PET-MAD-S 1.6+D3(BJ) (machine-learned potential) run on carbon dioxide (CO2) (space group P42/mnm, #136) finished: C44 = 8.14 GPa, ν_H = 0.292; vs expt.: CO2 (Pa-3): Poisson's ratio 0.26 (80 K)
SevenNet-l3i5 (machine-learned potential) run on KLuFeCl6 (space group P312) finished: C44 = 6.71 GPa, ν_H = 0.354, longitudinal acoustic velocity (polycrystalline average) = 2.976 km/s, isotropic aggregate V_S = 1.415 km/s, Θ_D (elastic) = 154.4 K
SevenNet-0 (machine-learned potential) run on Cs2GaH4F (space group P4/mmm) finished: C44 = 10.54 GPa, ν_H = 0.245, longitudinal acoustic velocity (polycrystalline average) = 2.932 km/s, isotropic aggregate V_S = 1.703 km/s, Θ_D (elastic) = 201.1 K
N12 run on UKF6 (space group R-3, #148) finished: C44 = 4.21 GPa, highest spin moment of any atom = 1.068 μB, ν_H = 0.277, longitudinal acoustic velocity (polycrystalline average) = 1.934 km/s, isotropic aggregate V_S = 1.074 km/s, Θ_D (elastic) = 138.2 K